DFT results

formula & space group & system & method & result & measured \\
\hline
Zn$_{2}$BaSb$_{2}$ & Pnma, #62 & - & HSE06+D3 & ΔE$_{f}$ -0.7 eV per atom & - \\
BeB2S4 & I-4 & - & r2SCAN & shear modulus of elasticity 78 GPa; Young's modulus E 184 GPa & - \\
TlGeTe2 & P-421m & (101) surface & r2SCAN+rVV10 & VBM depth below vacuum 4.9 eV & - \\
Ga$_{2}$CaSi$_{2}$As$_{2}$ & P-3m1, #164 & - & r2SCAN+rVV10 & cell volume per atom 22 A^3/atom & - \\
ScAsS & P3m1, #156 & spin-orbit: if heavy & linear response in r2SCAN & λ$_{ep}$ (r2SCAN, with any SOC correction) 0.24 & - \\
TaC & P6$_{3}$/mmc, #194 & - & r2SCAN+rVV10 & cell volume per atom 11 A^3/atom & TaC (Fm-3m): volume 11.04 Å³/atom (diffraction) \\
Hf$_{4}$Zn$_{6}$Ba$_{7}$O$_{21}$ & F-43m, #216 & - & r2SCAN & crystallographic density D$_{x}$ 7.00 g/cm³; decomposition energy (negative if stable) 78 meV atom⁻¹; E$_{coh}$ per atom 5.66 eV per atom & - \\
AlInTe$_{2}$ICl & P3m1, #156 & - & an independent-particle absorption spectrum (r2SCAN+rVV10, shifted to HSE06's gap) & calculated blueshift of the optical absorption onset from the electronic band gap 0.50 eV; birefringence Δn at 589 nm 0.161; index of refraction at 589 nm 2.54 & - \\
MoFeN$_{2}$ & P6$_{3}$/mmc, #194 & - & Meep, on r2SCAN & dense-line contrast of the mask 97.6 %; best focus (BF) difference between two pitches on the photomask 5.8 nm & - \\
WRbSbO$_{6}$ & Ima2, #46 & - & r2SCAN & bulk modulus B 109 GPa & - \\
PbCaSrSe$_{3}$ & I4mm, #107 & - & r2SCAN+rVV10 & cell volume per atom 29 A^3/atom & - \\
CaMg8Ag4 & I4/mmm & (301) surface & r2SCAN & surface energy 0.9 J/m2 & - \\
BiTe$_{4}$ & R-3m, #166 & start: r²SCAN & G0W0 from r2SCAN & hot-electron lifetime at 2 eV (G0W0) 6.1 fs; mean free path for inelastic scattering of 2 eV electrons at the G0W0 level 5.1 nm; hot-hole lifetime at 2 eV (G0W0) 6.6 fs; G0W0 hole inelastic mean free path at 2 eV 7.8 nm; mean free path for inelastic scattering of 5 eV electrons at the G0W0 level 3.9 nm & - \\
V$_{4}$BaO$_{9}$ & P2/c, #13 & - & r2SCAN+U & magnetic moment per atom 0.0 μ_B/atom & - \\
TcVN$_{4}$H$_{4}$ & Pbcm, #57 & - & MPB, on r2SCAN+rVV10 with the gap of HSE06 & smallest centre-to-centre separation of a waveguide pair at λ = 1550 nm 1010 nm & - \\
K$_{2}$TeS$_{2}$ & Cmc2$_{1}$, #36 & - & r2SCAN+rVV10 & shear modulus of elasticity 13 GPa; Young's modulus E 33 GPa & - \\